DFT results

LiCu5 [P6/mmm] by SCAN -> E_form 0.04 eV/atom
AlGa₃O₆ [Cm], biaxially strained by -2.4% in the (100) plane by PBE -> calculated energy gap 2.63 eV; vs experiment: Al0.5Ga1.5O3 (alloy, monoclinic beta, C2/m): band gap 5.15 eV (film, XPS energy loss onset)
TaFeTe₄ [P2/m] by LDA -> average volume per atom 23.7 Å3/atom
K4AgInH8 [Cmmm] by PBE -> electronic DOS in a window of about ±0.4 eV centered on the Fermi energy 0.307 states/eV per atom
zinc-blende AlP [F4̄3m] by GW (G₀W₀@PBE) -> calculated minimum vertical band gap 4.179 eV; vs experiment: smallest direct gap 3.63 eV (zincblende, 4 K, optical)
BeGa2O4 [P21/m], +3.6% biaxial strain in the (001) plane, other dimensions held by HSE06@PBE -> calculated minimum vertical band gap 4.026 eV
Al₆CuNi₄Pt [Pm] by PBE -> electronic DOS in a window of about ±0.4 eV centered on the Fermi energy 0.328 states/eV per atom
TiHfC₂O₈ [I4̄m2], at p = 1.5 GPa by PET-OMat-S (machine-learned potential) -> average volume per atom 9.0 Å3/atom
InSc₂N₃ [I4/mmm] by PBEsol -> calculated energy gap 0.45 eV
CdZnSi2O6 [R3], -3% uniaxial strain along [1-100] by PBEsol -> calculated minimum vertical band gap 3.111 eV
PtHfS₄ [P2/m] by LDA -> bulk elastic modulus 49 GPa
Li₅Cl₄Br [Immm], biaxially strained by +1.2% in the (010) plane by CHGNet 0.3.0+D3(BJ) (machine-learned potential) -> average volume per atom 17.0 Å3/atom
SnZnO₃ [R32], biaxially strained by -1.2% in the (0001) plane by PBE -> out-of-plane strain ε⊥ for the (0001) orientation 0.991 %
CrSi₂ [P6₄22] by PBE -> average volume per atom 11.9 Å3/atom; vs experiment: volume 12.02 Å³/atom (diffraction)
alpha-TeO₂, -3.6% uniaxial strain parallel to [110] by WC -> average electron effective mass 0.76 m₀
sinoite (Si₂N₂O), -2% uniaxial strain parallel to [100] by PBE -> average electron effective mass 0.46 m₀
t-HfO₂ by PBE -> unit cell dimension a 3.603 Å, unit cell dimension c 5.240 Å, mass density 10.28 g cm⁻³, mean NN distance 2.074 Å; vs experiment: HfO2 (phase not stated): density 10 g/cm³
In₄NAs₃ [Pmm2] by LDA -> electronic DOS in a window of about ±0.2 eV centered on the Fermi energy 0.048 states/eV per atom
Hg₃Sb₂ [Pn3̄m] by AM05 (remark: doubtful: it includes the strain energy of another functional's geometry) -> E_form 0.20 eV/atom
SnGeSi [P3m1] by GFN1-xTB (tight binding) -> average volume per atom 26.2 Å3/atom
WMo7 [P2/m] by PET-MAD-S 1.6 (machine-learned potential) -> modulus of rigidity (Hill average) 102.3 GPa, Hill-averaged Young's modulus 258.0 GPa
cubic CaRuO3 [Pm-3m] by PBE (remark: not the ground state) -> total magnetic moment per atom 0.41 μB per atom
GeInGaS4 [I-4m2] by PBE -> electronic DOS in a window of about ±0.2 eV centered on the Fermi energy 0.192 states/eV per atom
AlInN₂ [I4̄2d] by PET-OMAD-S (machine-learned potential) -> ΔE (vs. P3m1 phase) -86.05 meV/atom
HfTiCN [R3m], -1.5% uniaxial strain parallel to [0001] by r2SCAN -> electronic DOS in a window of about ±0.2 eV centered on the Fermi energy 0.289 states/eV per atom, average band velocity magnitude at EF 6.812 10⁵ m/s, elastic strain energy 3.513 meV/atom, longitudinal stress in uniaxial tension (+) or compression (−) -6.827 GPa
HgBeS₂ [P4/mmm] by PBE -> E_form 0.07 eV/atom
FeNbS4 [P-6m2], +4.5% biaxial strain in the (0001) plane by rev-vdW-DF2 -> electronic DOS in a window of about ±0.2 eV centered on the Fermi energy 0.805 states/eV per atom, spin polarization near the Fermi level -23.77 %, maximum atom-resolved spin moment 1.710 μ_B, elastic strain energy 38.19 meV/atom, mean biaxial stress (tension positive) 7.199 GPa
Ag₃Sb [Pm3̄m] by PBE -> electronic DOS in a window of about ±0.2 eV centered on the Fermi energy 0.303 states/eV per atom, average band velocity magnitude at EF 10.30 10⁵ m/s
SiGe [P63/mmc] by PBE+SOC -> average volume per atom 18.4 Å3/atom
tetragonal ZrOS [P4/nmm], biaxially strained by +0.75% in the (001) plane by PBE (remark: doubtful) -> average high-frequency dielectric constant 10.27, direction-averaged n(0) 3.205
MoWSe₄, freestanding sheet by r2SCAN -> ionization potential 5.45 eV
SeVO4F [C2/c] by PBE+U -> maximum atom-resolved spin moment 1.880 μ_B